DFT results

## Ta2NbAu in P4/mmm
HSE06 results
bulk modulus: 202 GPa

## Y-Zn-Cd-In compound Y3Zn2CdIn6 in C2/m, No. 12
MACE-MPA-0 (machine-learned potential) results
volume: 23.7 Å³ per atom

## Sr2MnO2F2 in I4/mmm
GGA-PBEsol results
remark: not the ground state
density of states within about 0.2 eV of the Fermi level: 0.302 states/eV per atom
spin polarisation near the Fermi level: -76.15 %
shear modulus (Hill average): 55.73 GPa
Young's modulus (Hill average): 140.8 GPa
elastic constant C11: 192.2 GPa
elastic constant C12: 60.81 GPa

## O2S3Sb2Sr2 in C2/m, No. 12, biaxially strained by +2.4% in the (001) plane, cell otherwise fixed
BEEF-vdW results
energy relative to the unstrained cell: 8.259 meV/atom
mean in-plane stress, positive in tension: 2.359 GPa

## C40 VSi2 in P6222, +1.5% shear strain between [11-20] and [1-100]
GGA-PBEsol results
remark: without LO-TO splitting
highest zone-center phonon: 428 cm⁻¹

## zinc tungsten nitride (Zn3WN4) in I-42m, No. 121
EV93 results
remark: doubtful
hole mass (harmonic mean over directions): 0.896 m_e

## Hf-Zn-Bi compound HfZnBi in I4/mmm, No. 139
r²SCAN results
lowest optical phonon at the zone centre (negative if imaginary): 63.24 cm⁻¹

## copper silver tin telluride (CuAg2SnTe4) in I-42m, No. 121
MACE-MPA-0 (machine-learned potential) results
lowest optical phonon at the zone centre (negative if imaginary): 40.91 cm⁻¹

## rubidium yttrium iodide (Rb3YI6) in R-3, No. 148
GGA-PBEsol results
lowest optical phonon at the zone centre (negative if imaginary): 29.47 cm⁻¹
mean electronic relative permittivity: 3.187
long-wavelength refractive index (mean over directions): 1.785
birefringence (extraordinary less ordinary index): 0.037

## yttrium tantalum boride (YTaB4) in P6/mmm, No. 191
GGA-PBEsol results
density of states within about 0.2 eV of the Fermi level: 0.146 states/eV per atom
shear modulus (Hill average): 228.1 GPa
Young's modulus (Hill average): 518.2 GPa
elastic constant C11: 561.7 GPa
elastic constant C12: 47.83 GPa
elastic constant C13: 123.0 GPa

## Cd2O4Si in P-3m1, No. 164
r²SCAN results
lowest optical phonon at the zone centre (negative if imaginary): 27.29 cm⁻¹

## nickel zinc antimonide (Ni2ZnSb) in Fm-3m, No. 225
LDA results
volume: 13.1 Å³ per atom

## Mg-Sn-Bi compound MgSn2Bi2 in Cmc21, No. 36, constrained to the MgSn2Sb2 lattice
r²SCAN results
density of states within about 0.2 eV of the Fermi level: 0.296 states/eV per atom

## L12 Fe3Pt in Pm-3m
GGA-PBEsol results
remark: without LO-TO splitting
highest zone-center phonon: 291 cm⁻¹

## Li-Be-Zr-Au compound LiBeZrAu in F-43m, No. 216
WC+SOC results
electron effective mass: 1.01 electron masses

## BN in Fmm2, No. 42, +4.5% [001]/[100] shear strain
r2SCAN+rVV10 results
calculated smallest direct gap: 5.130 eV
observed: BN (hexagonal layered, P63/mmc): smallest direct gap = 6.36 eV (film, 300 K, photocurrent excitation spectroscopy)

## LaSeF in P4/nmm, on the lattice of YSeF
HSE06 results
calculated band gap: 1.28 eV
observed: unstrained LaSeF (P4/nmm): band gap = 2.2 eV

## Nb-Ru-Mo compound Nb3RuMo4 in P4/mmm, No. 123
r2SCAN+rVV10 results
volume: 16.1 Å³ per atom

## Y-Co-Pd compound Y3Co2Pd in P4/mmm, No. 123
HISS results
density of states within about 0.4 eV of the Fermi level: 0.424 states/eV per atom
spin polarisation near the Fermi level: 18.11 %
largest spin moment on one atom: 1.626 μB

## PdPt in C2/m
r²SCAN results
remark: without LO-TO splitting
highest zone-center phonon: 214 cm⁻¹

## Mg-La-Al compound Mg3LaAl8 in P3m1, No. 156
MACE-MPA-0 (machine-learned potential) results
formation energy: -0.14 eV per atom

## O8SbV2Y in P2, No. 3
WC results
calculated smallest direct gap: 2.527 eV

## lanthanum tin selenide (La4SnSe3) in I4/mmm, No. 139, uniaxial [100] strain of -0.8%
optB88-vdW results
density of states within about 0.2 eV of the Fermi level: 0.488 states/eV per atom

## WO2 in Fm-3m, at 5 GPa
LDA results
volume: 9.3 Å³ per atom
observed: WO2 (P21/c) at ambient pressure: volume = 11.09 Å³/atom (diffraction)